formula & symmetry & case & experimental value & theory & remark & result \\
\hline
CuPbY & #186 & - & - & r2SCAN & - & compression modulus 77 GPa \\
Mn3Pd5 & #65 & - & - & revTPSS & - & density 10.14 g cm⁻³; density of states at the Fermi level 0.47 per eV per atom \\
Ti3SnN & P4/mmm & - & - & PBEsol & - & shear modulus μ 26 GPa; Young's modulus E 75 GPa \\
NiOTi3(010) surface & #63 & spin polarization neglected & - & PBEsol & - & specific surface energy 2.02 J/m2 \\
BeMgTe2 & #122 & - & - & r2SCAN+U, harmonic & - & lowest ω_opt(Γ) (r2SCAN+U, < 0 if imaginary) 70 1/cm; ω_max(Γ) (r2SCAN+U, no LO-TO splitting) 448 1/cm; lowest phonon frequency at cell-doubling wave vectors (r2SCAN+U, negative if imaginary) 52 1/cm; r2SCAN+U most negative phonon frequency (0 if no imaginary modes) 0 1/cm; maximum phonon frequency (r2SCAN+U) 457 1/cm; average phonon frequency (r2SCAN+U) 211 1/cm \\
Li2O5S2Sc2Sr3(103) surface & #139 & - & - & r2SCAN & - & specific surface energy 0.91 J/m2 \\
C49-titanium disilicide(021) surface & - & - & TiSi2 (Fddd): work function 4.1 eV & r2SCAN & - & E_vac − E_F 4.85 eV \\
AlB2-type BaGa2(10-12) surface & - & - & - & r2SCAN+rVV10 & - & E_vac − E_F 2.53 eV \\
AsCuF7 & #74 & - & - & r2SCAN+U & - & maximum local moment m_max 0.80 Bohr magnetons; magnetization 0.00 T; energy gain of the FM state over the most stable alternative spin configuration -18 meV per magnetic atom \\
spinel zinc gallate & - & - & - & a learned potential, quasi-harmonic to first order, on a structure that the potential relaxed and DFT didn't & - & coefficient of linear thermal expansion parallel to c at 300 K (machine learning force field) 6.2 ppm/K \\
Sc2TiO5 & Cmcm & - & - & G0W0 with the Bethe-Salpeter equation (from r2SCAN) & - & energy of the lowest-lying direct excitonic state at the G₀W₀+BSE level 4.43 eV; computed exciton binding energy included in the optical gap 1.06 eV \\
CaCd2P2 & P-3m1 & - & volume 22.28 Å³/atom (diffraction) & r2SCAN & - & V/N 22.4 Å³/atom \\
AlAu2Ti & #225 & - & - & OFR2 & - & shear modulus μ 24 GPa; Young's modulus E 70 GPa \\
O4PtV & #109 & - & - & r2SCAN+U+rVV10 & - & shear modulus μ 104 GPa; Young's modulus E 277 GPa \\
Cu3Au-type Ir3Zr & - & - & - & r2SCAN & - & magnetic moment 0.00 μB per atom \\
S2Tl3(210) surface & #11 & - & - & r2SCAN+rVV10 & - & specific surface energy 0.29 J/m2 \\
FeLi3O7Si2(10-10) surface & #173 & - & - & r2SCAN & - & specific surface energy 1.08 J/m2 \\
GaIn3O6 & #148 & - & - & G0W0 from r2SCAN, before the exciton & - & computed G0W0 band gap without excitonic effects 3.35 eV \\
Ga2SiS & I-42d & (110) surface & - & r2SCAN & - & ionization potential 5.33 eV \\
Fe6Ga6Hf(010) surface & #71 & - & - & r2SCAN & - & specific surface energy 1.74 J/m2 \\
B2 TiCo & Pm-3m & double counting: fixed, bands: pbesol, kelvin: 600 & - & PBEsol+DMFT at 600 K with a fixed double counting & - & magnetic-ion contribution to the states at the poorer edge of the DMFT gap (0 if there is no gap or a wide band sets it) 0.00 % \\
CsN2V(331) surface & #227 & - & - & r2SCAN & may be polar & specific surface energy 1.29 J/m2 \\
As5TeY6 & #12 & - & - & r2SCAN & - & V/N 25.4 Å³/atom \\
Fe8Mn & #139 & - & - & r2SCAN & - & maximum local moment m_max 3.56 Bohr magnetons; magnetization 1.84 T; abs((N_↑ − N_↓)/(N_↑ + N_↓)) at E_F 54 %; energy gain of the FM state over the most stable alternative spin configuration -14 meV per magnetic atom \\